First-principles data

1. LiMnSb3O10 [P42nm]: r2SCAN+U largest site-resolved magnetic moment 2.47 Bohr magnetons, spontaneous magnetization 0.00 T, E(lowest non-FM order) − E(FM) -1 meV per magnetic atom
2. Cs2Ba4Sc20Hf2Ge6N17 [Immm]: r2SCAN (remark: the magnetic order is undecided) largest site-resolved magnetic moment 0.07 Bohr magnetons, spontaneous magnetization 0.02 T, absolute value of the spin polarization at EF 16 %
3. UAuSn [P63mc]: r2SCAN largest site-resolved magnetic moment 2.69 Bohr magnetons, spontaneous magnetization 0.00 T, absolute value of the spin polarization at EF 0.00 %, E(lowest non-FM order) − E(FM) -24 meV per magnetic atom; vs experiment: UAuSn (alloy, P63/mmc): ordered moment 1.1 μB (for U, neutron powder diffraction)
4. Mn2Co3As [P-3m1]: r2SCAN largest site-resolved magnetic moment 3.30 Bohr magnetons, spontaneous magnetization 1.66 T, absolute value of the spin polarization at EF 100 %, E(lowest non-FM order) − E(FM) 90 meV per magnetic atom